Simulation summary

Compound; Space group; Method; Remark; Formation enthalpy [eV/atom]; expt.
Pt3Cu; I4/mmm; LDA; -; -0.07; -
Cd2Mg3STe4; R3m; optPBE-vdW; -; -0.78; -
γ-Ca2SiO4; Pnma; WC; doubtful: it includes the strain energy of another functional's geometry; -3.11; formation enthalpy -554 kcal/mol, or -3.432 eV/atom (Ca-olivine)
Ba3NbSn2O9; P-3m1; SevenNet-0 (machine-learned potential); -; -2.43; -
B33 HfPt; Cmcm; PET-OMat-S (machine-learned potential); -; -1.15; formation enthalpy -226 kJ/mol (experimental value quoted from Gachon et al.)
Cs2CaMnBr6; P-3m1; PET-OMat-S (machine-learned potential); -; -1.75; -
HfMoCu; P4/nmm; RPA@r2SCAN; doubtful: it includes the strain energy of another functional's geometry; -0.15; -
VCo3S4; P-43m; r2SCAN; -; -0.55; -